Computed values

Calculations on trigonal NaTlNpF₆ in No. 163 with r2SCAN+U yield an E_f of -3.27 eV atom⁻¹.
With r2SCAN, we obtain for hexagonal TaNbCAs in No. 187 an E_f of -0.71 eV atom⁻¹.
Calculations on Ag(BF4)Cl in P4/nmm with r2SCAN yield an E_f of -2.13 eV atom⁻¹.
With r2SCAN, we obtain for cubic UFe₂Zn₂₀ in No. 227 an E_f of -0.05 eV atom⁻¹.
With r2SCAN, we obtain for orthorhombic Eu₂BiInO₇ in No. 74 an E_f of -2.22 eV atom⁻¹.
With r2SCAN+rVV10, we obtain for Sr6S5 in C2/m an E_f of -2.22 eV atom⁻¹.
With r2SCAN, we obtain for ZrTi5N6 in C2/m an E_f of -1.91 eV atom⁻¹.
Calculations on cubic La₄Co₇Ge₆ in No. 229 with r2SCAN yield an E_f of -0.35 eV atom⁻¹.
With r2SCAN+rVV10, we obtain for tetragonal CsAuS₂ in No. 127 an E_f of -0.71 eV atom⁻¹.
Calculations on monoclinic Mg₃AuBi in No. 11 with r2SCAN yield an E_f of -0.35 eV atom⁻¹.
With r2SCAN, we obtain for tetragonal Sc₂AsSe in No. 123 an E_f of -1.75 eV atom⁻¹.
With r2SCAN, we obtain for Ba3ZnGe2O8 in P-3m1 an E_f of -2.45 eV atom⁻¹.
As measured, YAl3 (P63/mmc) has a formation enthalpy of -186 kJ/mol (give or take 0.019, at 298 K, by high-temperature Calvet calorimetry). Calculations on L12 YAl₃ with r2SCAN yield an E_f of -0.44 eV atom⁻¹.
With r2SCAN, we obtain for triclinic Na₂HgZnF₈ in No. 2 an E_f of -2.08 eV atom⁻¹.
Calculations on tetragonal Zr₂MnB₂ in No. 127 with r2SCAN yield an E_f of -0.56 eV atom⁻¹.
With r2SCAN, we obtain for triclinic Ni₃Cu₂Al₃ in No. 2 an E_f of -0.40 eV atom⁻¹.
Calculations on orthorhombic YScFe₁₀ in No. 47 with r2SCAN yield an E_f of 0.01 eV atom⁻¹.
With r2SCAN, we obtain for tetragonal Ti₃Co₄In in No. 123 an E_f of -0.34 eV atom⁻¹.
Calculations on orthorhombic Ce₂Rh₃Sn₅ in No. 36 with r2SCAN yield an E_f of -0.76 eV atom⁻¹.
With r2SCAN+rVV10, we obtain for monoclinic C₁₀H₁₀CdCl₂N₂S₂ in No. 15 an E_f of -0.19 eV atom⁻¹.
Calculations on monoclinic ZrPd₈Al₂ in No. 12 with r2SCAN yield an E_f of -0.71 eV atom⁻¹.
With r2SCAN, we obtain for Zn5Al in Amm2 an E_f of 0.04 eV atom⁻¹.
With r2SCAN, we obtain for Nb2InC in R-3m an E_f of -0.47 eV atom⁻¹.
With r2SCAN, we obtain for Ca3La4 in I4/mmm an E_f of 0.02 eV atom⁻¹.
Calculations on ZrNb2Mo in Immm with r2SCAN yield an E_f of -0.01 eV atom⁻¹.
Calculations on hexagonal Y₃RhIn₃Sn₂ in No. 189 with r2SCAN yield an E_f of -0.77 eV atom⁻¹.
With r2SCAN+rVV10, we obtain for monoclinic C₃H₅ClN₄O₄ in No. 14 an E_f of -0.16 eV atom⁻¹.
With r2SCAN+U, we obtain for monoclinic Ca₂FeNbO₆ in No. 14 an E_f of -2.94 eV atom⁻¹.
With r2SCAN, we obtain for rhombohedral ErCoH₆ in No. 166 an E_f of -0.40 eV atom⁻¹.
Calculations on trigonal CuPtCrO₆ in No. 163 with r2SCAN yield an E_f of -0.99 eV atom⁻¹.
With r2SCAN+rVV10, we obtain for triclinic C₈H₁₄NO₇V in No. 2 an E_f of -0.67 eV atom⁻¹.
With r2SCAN, we obtain for orthorhombic ZrTiNb₁₄ in No. 65 an E_f of 0.03 eV atom⁻¹.